Simulation summary

r2SCAN0 predicts that B3 AlP has a clamped-ion dielectric permittivity ε(∞) of 6.82. When it is measured, the electronic permittivity is 7.54.

rev-vdW-DF2 predicts that B1 PbS has a longitudinal velocity of sound of 3.63 km/s, a speed of sound (shear) of 2.06 km/s and a Debye temperature of 220 K. As measured, PbS (Fm-3m) has a longitudinal speed of sound of 3460 m/s (NaCl type), a transverse speed of sound of 1910 m/s (NaCl type) and a Debye temperature of 220 K (calorimetric, average over 20-260 K).

RPBE predicts that trigonal CsNO3 [P31] has a volume per atom of 22.1 Å³ per atom. Experimentally, it has a volume of 17.70 Å³/atom (diffraction).

PBE0 predicts that tetragonal BaCuSeF [P4/nmm] has an a-axis length of 4.236 Å and a cell parameter along the c axis of 9.196 Å. In experiments on it, a = 4.239, c = 9.122 Å.

revTPSS predicts that CsCl-type CsI [Pm-3m] has a c33 of 21.9 GPa, a c44 of 5.8 GPa and a c66 of 5.8 GPa. When it is measured, the C44 is 6.29 GPa (CsCl type, single crystal, 298 K).

revPBE predicts that (NH4)6Sb4(SO4)3F12 [P3] (remark: it relaxed far from the starting structure) has a clamped-ion dielectric permittivity ε(∞) of 2.15.

DFT-PBE gives Cu2MgSiS4 [Pmn21] a volume per atom of 19.1 Å³ per atom. As measured, it has a volume of 18.83 Å³/atom (293 K, diffraction).

HSE06+D3 predicts that cubic Cd4As2I3 [Pa-3] has a calculated direct band gap of 2.31 eV.

vdW-DF-cx predicts that cubic NaH [Fm-3m] has a volume per atom of 14.4 Å³ per atom. As measured, it has a volume of 14.53 Å³/atom (diffraction).

optB86b-vdW gives orthorhombic Rb2CuCl4 [Cmce] an E_f of -1.56 eV atom⁻¹.

SCAN predicts that TiBr4 [Pa-3] has a calculated direct band gap of 3.05 eV.

DFT-r2SCAN gives Pb5(PO4)3Cl [P63/m] an a-axis length of 10.041 Å and a cell parameter along the c axis of 7.312 Å. As measured, Pb5(PO4)3Cl (P63/m) has a = 9.97, c = 7.32 Å (apatite).

r2SCANh gives rock-salt RbBr [Fm-3m] a highest phonon frequency as q → 0 including the nonanalytic term of 125 cm⁻¹ and a Γ-point LO phonon wavenumber of 125 cm⁻¹. Measurements on it find a zone-centre LO phonon of 127 cm⁻¹ (infrared reflectivity oscillator fit).

PBE0 gives A15 Cr3Ga [Pm-3n] (remark: in its own antiferromagnetic order) a net spin moment of 0.00 μ_B/atom.

HSEsol predicts that dhcp La [P63/mmc] has a c33 of 50.2 GPa, a c44 of 13.6 GPa and a c66 of 14.1 GPa.

r2SCAN0 gives tellurobismuthite (Bi2Te3) (after r2SCAN+rVV10 structural relaxation) a calculated bandgap of 1.55 eV. In experiments on Bi2Te3 (R-3m), the band gap is 0.13 eV (tetradymite-type, 300 K).